Calculated properties

crystal, space group, system, lab value, functional, remark, result
GaSbAs2, P-4m2, -, -, r2SCAN meta-GGA, -, computed band gap 0.0 eV
Ni7Al2Sn2, P-6m2, -, -, DFT (PBEsol), doubtful: it includes the strain energy of another functional's geometry, ΔHf -0.3 eV per atom
MgIr2Ge, Fm-3m, -, -, DFT (PBEsol), -, density of states within about 0.2 eV of the Fermi energy 0.339 states/eV per atom; mean carrier speed at the Fermi energy 3.136 10⁵ m/s
NbS2, -, "two-dimensional (2D) nanosheet, +3% biaxial strain in its plane", -, MACE-MPA-0 (machine-learned potential), without LO-TO splitting, top zone-centre optical mode 340 cm^-1
CaF2-type NiSi2, -, -, -, DFT (PBEsol), -, density of states within about 0.2 eV of the Fermi energy 0.298 states/eV per atom; mean carrier speed at the Fermi energy 6.648 10⁵ m/s; polycrystalline shear modulus in the Voigt-Reuss-Hill approximation 52.25 GPa; Young's modulus (Voigt–Reuss–Hill average) 141.2 GPa; elastic tensor component C11 198.6 GPa; elastic tensor component C12 138.7 GPa
Mg6Zn2BN, P4/mmm, -, -, MACE-MPA-0 (machine-learned potential), -, average volume per atom 17 Å³/atom
fcc Ni, -, started as fcc, volume = 10.94 Å³/atom (diffraction), DFT-LDA, -, average volume per atom 10 Å³/atom
Li2EuSi6O14, C2, -, -, PBE+U, -, maximum local spin moment 6.740 μ_B
HfZr3C4, Pm-3m, -, -, r2SCAN meta-GGA, -, density of states within about 0.2 eV of the Fermi energy 0.123 states/eV per atom
Au, Fm-3m, -, "volume = 16.88 Å³/atom (293 K, diffraction)", r2SCAN meta-GGA, -, average volume per atom 18 Å³/atom
Ge2SeTe, Cm, +1% biaxial strain in the (010) plane, -, DFT (PBEsol), -, electron effective mass m* 0.22 m_0
Ag5CdSn2, Pmm2, -, -, DFT (PBEsol), -, density of states within about 0.2 eV of the Fermi energy 0.250 states/eV per atom; polycrystalline shear modulus in the Voigt-Reuss-Hill approximation 25.28 GPa; Young's modulus (Voigt–Reuss–Hill average) 69.36 GPa
cubic Laves phase LaNi2, -, "-4.5% biaxial strain in the (001) plane, other dimensions held", -, PET-OMAD-S (machine-learned potential), -, ΔE vs. the undeformed cell 53.46 meV atom⁻¹; ⟨σ∥⟩ (tension positive) -13.57 GPa
In2SeS, -, two-dimensional (2D) nanosheet, -, DFT-LDA, -, computed minimum vertical band gap 1.948 eV
MgLa2Ni2, P4/mbm, "+2% biaxial strain in the (001) plane, other dimensions held", -, DFT (PBEsol), -, ⟨σ∥⟩ (tension positive) 2.373 GPa
1T-SnSe2, P-3m1, -, "a = 3.81, c = 6.133 Å (hexagonal layered, powder X-ray diffraction), density = 6.01 g/cm³ (trigonal)", PBE+D3(BJ), -, unit-cell edge length a 3.841 angstrom; c 6.008 angstrom; volumetric mass density 5.984 g/cm³; nearest-neighbor distance averaged over all atoms 2.731 angstrom; minimum distance from Sn to its nearest neighbors 2.731 angstrom; longest center-to-vertex distance in the Sn coordination polyhedron 2.731 angstrom
CsVI3, P6_3/mmc, spins ferromagnetic, -, rSCAN, doubtful: it includes the strain energy of another functional's geometry, ΔHf -1.4 eV per atom
HfSi3O8, C2, -, -, optB88-vdW, -, computed band gap 5.5 eV
Hf4SSe7, Cm, +2.4% biaxial strain in the (100) plane, -, PBE+D3(BJ), -, longest center-to-vertex distance in the Se coordination polyhedron 2.702 angstrom; strain perpendicular to the (100) plane -1.012 %
CaF2, Fm-3m, -1% biaxial strain in the (001) plane, -, PET-OMat-S (machine-learned potential), -, ΔE vs. the undeformed cell 1.554 meV atom⁻¹; ⟨σ∥⟩ (tension positive) -1.800 GPa
TiGe, F-43m, -, -, PET-OMat-S (machine-learned potential), without LO-TO splitting, top zone-centre optical mode 246 cm^-1
TlCu2TaS4, Ama2, +2.4% biaxial strain in the (001) plane, -, DFT (PBEsol), -, computed minimum vertical band gap 1.750 eV
CdZnSSe, Pmm2, -, -, PET-MAD-S 1.6 (machine-learned potential), -, average volume per atom 24 Å³/atom
ZrTe2, P-3m1, +2% biaxial strain in the (0001) plane, -, DFT-LDA, without LO-TO splitting, top zone-centre optical mode 216 cm^-1
ZrC, P6_3/mmc, -, -, optB86b-vdW, -, density of states within about 0.2 eV of the Fermi energy 0.101 states/eV per atom
BaGdSi4, Immm, -, -, SevenNet-0 (machine-learned potential), doubtful: it relaxed to a cell whose proportions differ from the given one's by over 8%, wavenumber of the lowest-lying optical phonon at the Brillouin zone centre (negative if imaginary) -63.50 cm^-1
GeSiO4, Cmmm, -1% uniaxial strain along [001], -, PET-OMat-S (machine-learned potential), -, ΔE vs. the undeformed cell 1.298 meV atom⁻¹; axial stress under uniaxial loading (tensile positive) -4.777 GPa
In3P2As, P3m1, +1% biaxial strain in the (0001) plane, -, SevenNet-0 (machine-learned potential), -, ΔE vs. the undeformed cell 1.725 meV atom⁻¹; ⟨σ∥⟩ (tension positive) 0.974 GPa
FeSi, P6_3/mmc, started as wurtzite, -, CHGNet 0.3.0 (machine-learned potential), -, total energy with respect to the P213 structure 713.6 meV atom⁻¹
MgCdZnTe3, P3m1, +0.5% biaxial strain in the (0001) plane, -, DFT (PBE), -, average volume per atom 34 Å³/atom
Sn5Si6, C2/c, at 6 GPa, -, PET-OMat-S (machine-learned potential), -, average volume per atom 20 Å³/atom
AgCuAl3, P3m1, -2.4% biaxial strain in the (0001) plane, -, revPBE, -, density of states within about 0.4 eV of the Fermi energy 0.277 states/eV per atom